Computed values

Q: What does QSGW give for orthorhombic ordered RbLi2P0.5Sb0.5 [Pmm2, #25]?
A: The calculated electronic band gap is 1.99 eV.

Q: What does DD-RSH-CAM give for chalcopyrite silver aluminum selenide?
A: The calculated electronic band gap is 2.82 eV.
Experimentally, it has a band gap of 2.55 eV.

Task: estimate the r2SCANh result for RbHgBiBr5Cl [P1].
Answer: calculated electronic band gap 3.48 eV

Task: estimate the r2SCAN0 result for trigonal BeZn2S3 [P3m1, #156].
Answer: calculated electronic band gap 4.98 eV